Ba2BiSbO6 [R-3] | HSE06 | volume: 15.6 Å³ per atom [observed: volume 15.66 Å³/atom (diffraction)]
MnCo2FeN [P4/mmm] | PET-OMat-S (machine-learned potential) | volume: 10.5 Å³ per atom
Ga5P2As2Sb [R3m], (10-10)-plane biaxial strain: +0.5% | PBEsol | volume: 22.9 Å³ per atom
Ni5Al [Cmmm] | PBEsol | volume: 10.7 Å³ per atom
In3AlNSb3 [Amm2] | r2SCAN+D3(BJ) | volume: 27.6 Å³ per atom
NaLiTe [F-43m] | PBEsol | volume: 27.4 Å³ per atom [observed: NaLiTe (Pnma): volume 25.07 Å³/atom (diffraction)]
LiAlO2 [I-42d] | PET-OMat-S+D3(BJ) (machine-learned potential) | volume: 10.0 Å³ per atom [observed: LiAlO2 (P41212): volume 10.52 Å³/atom (diffraction)]
BaSr5Mg2Ag4 [I4/mmm] | rev-vdW-DF2 | volume: 32.6 Å³ per atom
CSi3 [P-3m1] | GFN1-xTB (tight binding) | volume: 16.3 Å³ per atom
In3Al2P5 [I-4m2], (001)-plane biaxial strain: +2% | rVV10 | volume: 24.7 Å³ per atom
beta-V2O5 [P21/m], (001)-plane biaxial strain: -2.4% | SCAN+rVV10 (remark: doubtful: the cell isn't fully relaxed) | volume: 10.9 Å³ per atom [observed: unstrained V2O5 (Pmmn): volume 12.91 Å³/atom (diffraction)]
Nb6Ga2C [P4/mmm] | r2SCAN | volume: 16.2 Å³ per atom
Ba3HfZr2O9 [P-3m1] | MACE-MPA-0 (machine-learned potential) | volume: 15.2 Å³ per atom
NiZn2Al6 [P-62m] | LDA | volume: 14.6 Å³ per atom
NaGaSSe [I212121] | SevenNet-0 (machine-learned potential) | volume: 25.2 Å³ per atom
LaCuSb [P-6m2] | BEEF-vdW | volume: 25.3 Å³ per atom
AuAlO2 [Pna21] | SevenNet-0 (machine-learned potential) | volume: 15.6 Å³ per atom
InPO4 [I41/amd] | SevenNet-0+D3(BJ) (machine-learned potential) | volume: 11.2 Å³ per atom [observed: InPO4 (Cmcm): volume 11.75 Å³/atom (diffraction)]
Ca2La4Sn2PN [I4/mmm] | r2SCAN | volume: 29.2 Å³ per atom
Pb2SnBr6 [R-3m] | rVV10 | volume: 35.1 Å³ per atom
Zn4OTe2S [P-42m] | PBEsol | volume: 21.0 Å³ per atom
ZnGaSn [Fmmm] | BEEF-vdW | volume: 22.3 Å³ per atom
Mn2RuAl2Ga [I4mm] | PET-OMat-S (machine-learned potential) | volume: 13.4 Å³ per atom
PbSnSeS [Pmm2], (100)-plane biaxial strain: +1% | SevenNet-l3i5 (machine-learned potential) | volume: 28.2 Å³ per atom